First-principles data

GGA-PBEsol run on Na3Ag3O2I2 in P-4m2, +2% biaxial strain in the (001) plane finished: lattice parameter a = 4.728 angstrom, c-axis lattice parameter = 8.826 angstrom, crystal density = 5.709 g/cm³, average nearest-neighbor distance = 2.455 angstrom, minimum first-shell distance around Ag = 2.148 angstrom, maximum first-shell bond length around silver = 2.373 angstrom
PBE+U run on Mg2VFeO5 in #5 finished: lattice parameter a = 14.80 angstrom, b-axis lattice constant = 5.375 angstrom, c-axis lattice parameter = 5.284 angstrom, β (conventional cell) = 110.9 degrees
GGA-PBEsol run on zinc-blende AlP finished: lattice parameter a = 5.467 angstrom, crystal density = 2.355 g/cm³, average nearest-neighbor distance = 2.367 angstrom, minimum first-shell distance around Al = 2.367 angstrom, maximum first-shell bond length around aluminum = 2.367 angstrom [expt.: a = 5.463 Å (cubic), density 2.38 g/cm³ (zincblende)]
GGA-PBEsol run on CsCuO2 in #63 finished: lattice parameter a = 5.260 angstrom, b-axis lattice constant = 11.99 angstrom, c-axis lattice parameter = 5.451 angstrom, crystal density = 4.415 g/cm³, average nearest-neighbor distance = 2.097 angstrom [expt.: a = 5.22, b = 12.19, c = 5.43 Å (diffraction, on the paper's own axes)]